First-principles data

| Compound | Space group | System | Functional | Remark | Result | experimental value |
|---|---|---|---|---|---|---|
| 4H-SiC, doped with 10^17.75 cm⁻³ Al, grown at 1550 °C with anion share 1 and 10^−1 bar of hydrogen | - | - | VASP (PBEsol with hybrid band edges) | hydrogen from H2 or its compound with the anion, whichever gives it the lower chemical potential; in holes, at the solubility limit | log10 doping limit (cm⁻³) 16.92 | - |
| as-grown Ge:Ga (Ga concentration 10^20.05 cm⁻³, growth at 700 °C) | - | - | Our DFT code (r²SCAN) | - | base-10 logarithm of the hole concentration per cm³ 20.05; log10 of the solubility limit in cm⁻³ 20.82 | - |
| PrCo2Ga7 | I4/mmm | - | DFT-r2SCAN | - | E_form -0.3 eV atom⁻¹ | - |
| rock-salt PbTe | Fm-3m | (100) surface | r²SCAN+rVV10 | - | ionization energy 4.7 eV | PbTe (Fm-3m): ionisation energy 5 eV (photoemission threshold) |
| Si: silicon with 1 N and 2 Si added, structure 55ac65 | - | - | Our DFT code (PBEsol) | - | energy relative to the initial configuration 1.48 eV | - |
| Pt3P2 | Ibam | - | DFT-r2SCAN | - | E_form -0.4 eV atom⁻¹ | - |
| 3R-AgO2Rh | - | - | DFT-HSE06 | - | calculated Eg 2.1 eV | band gap 1.7 eV (powder, diffuse reflectance) |